Hg4S3Se in Pmn21 by PET-MAD-S 1.6 (machine-learned potential) -> ΔEf -0.23 eV per atom
AuSbF6 in R-3 by HSE06 -> ΔEf -1.89 eV per atom
Mo2TiZrSi4 in Pm by r2SCAN+rVV10 (remark: doubtful: it includes the strain energy of another functional's geometry) -> ΔEf -0.54 eV per atom
Cd2Si2As3N in C2 by PBEsol -> ΔEf -0.15 eV per atom
GaY in Cmcm by r2SCAN -> ΔEf -0.78 eV per atom; vs expt.: formation enthalpy = -140 kJ/mol (powder, high-temperature direct synthesis calorimetry)
GaB4N4P in R3m by r2SCAN -> ΔEf -0.52 eV per atom
Ru2GeGa in P4/mmm by r2SCAN+rVV10 -> ΔEf -0.33 eV per atom
InCa2KI6 in R3 by PBEsol -> ΔEf -1.51 eV per atom
AgLa2NaTe4 in P2/m by HSE06 -> ΔEf -1.37 eV per atom
ZrPd2In in Fm-3m by PET-OMat-S (machine-learned potential) -> ΔEf -0.70 eV per atom
Sr6SiO8 in Fm-3m by PBEsol -> ΔEf -2.73 eV per atom
NiAu3Al8 in Pm-3m by r2SCAN -> ΔEf -0.49 eV per atom
Sn4Te2S3Se3 in P3m1 by r2SCAN+D3(BJ) -> ΔEf -0.39 eV per atom
NbB4 in P63/mmc by SCAN (remark: doubtful: it includes the strain energy of another functional's geometry) -> ΔEf -0.20 eV per atom
AlHBr in Immm by PET-MAD-S 1.6 (machine-learned potential) -> ΔEf -0.10 eV per atom
SnTiSe4 in C2/m by rVV10 -> ΔEf -0.64 eV per atom
Bi2Sb4As3Se3 in P-1 by BEEF-vdW (remark: doubtful: it includes the strain energy of another functional's geometry) -> ΔEf 0.02 eV per atom
TiZr2S3H3Cl3 in Cm by rev-vdW-DF2 -> ΔEf -1.42 eV per atom
YPdP in F-43m by r2SCAN -> ΔEf -1.17 eV per atom
NaSbTe2 in R3m by r2SCAN+D4 -> ΔEf -0.51 eV per atom
WSi2C3 in P3m1 by LDA -> ΔEf 0.12 eV per atom
La4N3 in Pm-3m by PET-MAD-S 1.6 (machine-learned potential) -> ΔEf -1.38 eV per atom
Ag2AuCu5 in Cmmm by PET-MAD-S 1.6 (machine-learned potential) -> ΔEf 0.07 eV per atom
NiAlP in F-43m by MACE-MPA-0 (machine-learned potential) -> ΔEf -0.51 eV per atom